DFT results

Q: What does SevenNet-l3i5 (machine-learned potential) give for BN2Sc in P3m1 (remark: without LO-TO splitting)?
A: The highest zone-center phonon is 1101 cm⁻¹.

Task: estimate the DFT-PBEsol result for In2Ge2O7 (indium germanate) in Fd-3m (remark: without LO-TO splitting).
Answer: highest zone-center phonon 782 cm⁻¹

Q: What does Stillinger-Weber (force field) give for ordered Cd0.5Zn0.5Se in P3m1 (+1% equibiaxial strain in (0001)) (remark: without LO-TO splitting)?
A: The highest zone-center phonon is 314 cm⁻¹.

Task: estimate the DFT-PBE result for Hf2Pd in Fm-3m (remark: without LO-TO splitting).
Answer: highest zone-center phonon 145 cm⁻¹

Q: What does DFT (LDA) give for GeIn2Te4 in R-3m (remark: without LO-TO splitting)?
A: The highest zone-center phonon is 169 cm⁻¹.

Task: estimate the DFT (r2SCAN) result for RuSi2 in Fm-3m (lattice fixed to that of CoSi2) (remark: without LO-TO splitting).
Answer: highest zone-center phonon 400 cm⁻¹

Q: What does PET-OMat-S (machine-learned potential) give for cubic rhenium trioxide (+1.5% equibiaxial strain in (110)) (remark: without LO-TO splitting)?
A: The highest zone-center phonon is 679 cm⁻¹.

In the lab, unstrained ZnO (P63mc) shows a highest zone-centre phonon of 551.7 cm⁻¹ (single crystal, 10 K, inelastic neutron scattering).
Q: What does r²SCAN+D3(BJ)-ATM give for wurtzite zinc oxide (uniaxially strained by +1.6% along [1-100], zero transverse strain) (remark: without LO-TO splitting)?
A: The highest zone-center phonon is 538 cm⁻¹.